First-principles data

| crystal | space group | theory | result | measured |
|---|---|---|---|---|
| Cs2KScF6 (cesium potassium scandium fluoride) | Fm-3m, #225 | r2SCAN | computed smallest direct gap 7.90 eV | - |
| dilithium hydrogen phosphate (Li2HPO4) | Pmn2_1, #31 | HSE06 | computed smallest direct gap 7.22 eV | - |
| Ge2ICl3 | Pm | r2SCAN | computed smallest direct gap 1.21 eV | - |
| Cs2SiTe3 | C2/m, #12 | HSE06 | computed smallest direct gap 1.98 eV | - |
| CsGeF3 | R3m, #160 | HSE06 | computed smallest direct gap 5.02 eV | - |
| Li2CrO3 | C2/m | r2SCAN+U | computed smallest direct gap 0.91 eV | - |
| CaFe2O4-type BaLa2O4 | - | HSE06 | computed smallest direct gap 4.61 eV | - |
| Li2WO4 | I-42m | r2SCAN | computed smallest direct gap 5.74 eV | - |
| Na2Ca3AuSb3 (sodium calcium gold antimonide) | Imm2, #44 | HSE06 | computed smallest direct gap 1.71 eV; crystal density 4.22 g/cm3; energy above the convex hull of competing phases 109 meV/atom | - |
| CaSn(AsO4)2 | C2/m, #12 | HSE06 | computed smallest direct gap 4.41 eV | - |
| Cs4Br9Cl3 | R3m, #160 | HSE06 | computed smallest direct gap 3.33 eV | - |
| NaInS2 (sodium indium sulfide) | R-3m, #166 | HSE06 | computed smallest direct gap 3.02 eV | - |
| Li2ZnO2 (lithium zinc oxide) | P4_2/nmc, #137 | HSE06 | computed smallest direct gap 4.33 eV | - |
| cesium lead iodide (CsPbI3) | Cmcm, #63 | HSE06 | computed smallest direct gap 3.08 eV | - |
| double perovskite Sr2CrOsO6 | R-3, #148 | HSE06 | computed smallest direct gap 2.90 eV | - |
| Cs2SnF6 | P-3m1 | HSE06 | computed smallest direct gap 8.00 eV; crystal density 4.56 g/cm3; energy above the convex hull of competing phases -57 meV/atom | - |
| Ba2ZrN2Cl2 | I4/mmm | HSE06 | computed smallest direct gap 1.99 eV | - |
| antiperovskite rubidium auride oxide | - | r2SCAN+rVV10 | computed smallest direct gap 0.28 eV | - |
| SrGeSeS | Pmc21 | HSE06 | computed smallest direct gap 1.19 eV | - |
| Ba4Ti3Si3O16 | Cmc2_1, #36 | HSE06 | computed smallest direct gap 5.75 eV | - |
| RbGaSb2 (rubidium gallium antimonide) | P2_1/m, #11 | HSE06 | computed smallest direct gap 0.67 eV | - |
| Li3AuSe2 (lithium gold selenide) | Ibam, #72 | HSE06 | computed smallest direct gap 3.03 eV; crystal density 5.32 g/cm3; energy above the convex hull of competing phases -5 meV/atom | - |
| NaBa(CO3)F | P-6m2, #187 | HSE06 | computed smallest direct gap 5.39 eV | - |
| Cs2(HF2)Br | C2/m, #12 | HSE06 | computed smallest direct gap 5.82 eV | - |
| Be2AlF7 (beryllium aluminum fluoride) | R-3, #148 | HSE06 | computed smallest direct gap 10.71 eV | - |
| half-Heusler HfCoSb | F-43m | HSE06 | computed smallest direct gap 2.49 eV | - |
| alpha-germanium selenide | - | HSE06 | computed smallest direct gap 1.28 eV | smallest direct gap = 1.15 eV (single crystal, room-temperature absorption) |
| InAlS3 (indium aluminum sulfide) | Cc, #9 | HSE06+D3 | computed smallest direct gap 3.56 eV; crystal density 3.57 g/cm3; energy above the convex hull of competing phases 23 meV/atom | - |
| LiCu3Se2 (lithium copper selenide) | C2/m, #12 | HSE06 | computed smallest direct gap 0.82 eV | - |
| thallium uranate (Tl2UO4) | P-3m1, #164 | HSE06 | computed smallest direct gap 3.18 eV | - |
| LaPaO4 (lanthanum protactinium oxide) | I4_1/amd, #141 | HSE06 | computed smallest direct gap 4.58 eV | - |
| ScGaO3 (scandium gallium oxide) | C2/m, #12 | HSE06 | computed smallest direct gap 5.33 eV | - |